Computed values

According to GGA-PBEsol, orthorhombic Fe3PtPdNi (No. 38) has a DOS within ~0.4 eV of EF of 0.736 states/eV per atom, a near-EF spin polarization of -40.45 % and a maximum local spin moment of 2.849 μB.
At the GGA-PBEsol level, Tl2PbSnTe4 (C2/m) shows an a-axis lattice constant of 14.90 Å, a b lattice parameter of 4.469 Å, a cell parameter along the c axis of 7.711 Å, a ρ_calc of 8.166 g/cc, an avg. NN distance rNN of 3.106 Å and a lattice parameter β (conventional cell) of 99.57 deg.
At the MACE-MPA-0+D3(BJ) (machine-learned potential) level, rhombohedral Sb2STe2 (No. 160) (remark: without LO-TO splitting) shows a highest-frequency Γ mode without LO–TO splitting of 221 cm-1.
When TiO2 (P42/mnm) is measured, the ionisation energy is 8 eV ((110) face). At the GGA-PBEsol level, a (100) slab of rutile (titanium dioxide) (film thickness 11.5 Å) shows an IP of 7.6 eV.
At the GGA-PBE level, Hf substituting for Ti in TiTa2NbC4 (R3m) (1 in 4) shows a DOS within ~0.4 eV of EF of 0.324 states/eV per atom.
At the GGA-PBEsol level, monoclinic Y2Sc3InN6 (No. 8) shows an a-axis lattice constant of 16.91 Å, a b lattice parameter of 3.284 Å, a cell parameter along the c axis of 5.711 Å, a ρ_calc of 5.674 g/cc, an avg. NN distance rNN of 2.262 Å and a lattice parameter β (conventional cell) of 109.3 deg.
According to GGA-PBEsol, C at the N position (site 3 of 4) in monoclinic ordered Sc0.25In0.75N (No. 6) (with 6.25% carbon) has a calculated largest Eg near the Fermi energy of 0.471 eV and a calculated HOMO-LUMO gap of 0.000 eV.
According to LDA, rhombohedral ScFeCl6 (No. 146) has a cell volume per atom of 22 Å³ per atom.
At the GGA-PBE level, monoclinic Sn2SiGe7C10 (No. 5) shows a formation energy of 0.4 eV atom⁻¹.
According to MACE-MPA-0 (machine-learned potential), a neutral Al vacancy (site 2 of 8) in rhombohedral ordered AlP0.875As0.125 (No. 160) (relative to the pure elements, supercell of 48 atoms) has an E_f of 4.0 eV.
At the PET-MAD-S 1.6 (machine-learned potential) level, MgZnO2 (P3m1) shows a cell volume per atom of 12 Å³ per atom.
At the LDA level, a (10-10) slab of rhombohedral cesium dichloroiodide (CsICl2) (No. 166) (film thickness 7.2 Å) shows an electron affinity χ of 4.0 eV.
According to MACE-MPA-0 (machine-learned potential), the orthorhombic ordered Mg0.6Zn0.4O(010) surface (No. 71) (film thickness 4.3 Å) has a γ_surf of 0.7 J m-2.
According to LDA, a two-dimensional crystal of monoclinic HfTaS2Te2 (No. 10) (N = 2 layers) has an electron work function of 4.9 eV.
At the GGA-PBE level, the orthorhombic TiTaSiGe(100) surface (No. 59) (film thickness 3.6 Å) shows a DOS within ~0.2 eV of EF of 0.806 states/eV per atom.
At the GGA-PBEsol level, a neutral C interstitial in RuO2 (P42/mnm) (24-atom cell) shows a DOS within ~0.4 eV of EF of 0.494 states/eV per atom.
In experiments on LiZn (Fd-3m), the volume is 15.14 Å³/atom (diffraction). According to GGA-PBEsol, LiZn (Pm-3m) has a cell volume per atom of 14 Å³ per atom.
According to r2SCAN+rVV10, Cl at the Te position (site 2 of 2) in trigonal W3MoSe6Te2 (No. 156) (sublattice concentration 1/8) has a calculated HOMO-LUMO gap of 0.000 eV.
According to optB88-vdW, a neutral Se vacancy (site 3 of 3) in Ta2W2S5Se3 (Cm) (24-atom cell) has a DOS within ~0.4 eV of EF of 0.387 states/eV per atom.
According to LDA, a two-dimensional crystal of trigonal SiH (No. 164) (N = 2 layers) has an electron affinity χ of 3.3 eV.
According to SevenNet-l3i5 (machine-learned potential), Ta at the Mo position in hexagonal ordered W0.5Mo0.5Te2 (No. 187) (sublattice concentration 1/4) (remark: doubtful: it includes the strain energy of another functional's geometry) has a substitutional energy of 0.2 eV.
At the GGA-PBEsol level, monoclinic Nb4CN (No. 11) shows a DOS within ~0.4 eV of EF of 0.435 states/eV per atom.
According to PET-MAD-S 1.6 (machine-learned potential), monoclinic Sn2SiGe3N8 (No. 6) has a G_Hill of 62.33 GPa, a Young's modulus (Voigt–Reuss–Hill average) of 161.1 GPa, a highest Γ-point phonon frequency of the simulation cell of 930.6 cm-1, a ΔE_mix vs. Pm SnGe2N4 and Pm SnSi2N4 of 12.61 meV/atom, a Poisson's ratio νH in the Hill approximation of 0.292 and a HV (empirical estimate) of 9.411 GPa.
In experiments on CdO (Fm-3m), the mean surface energy is 0.5 J/m² (rough surface enthalpy from heat of dissolution of powder, heat of solution calorimetry). At the GGA-PBE level, the (110) surface of CdO (Fm-3m) (15.2 Å film) shows a γ_surf of 1.2 J m-2.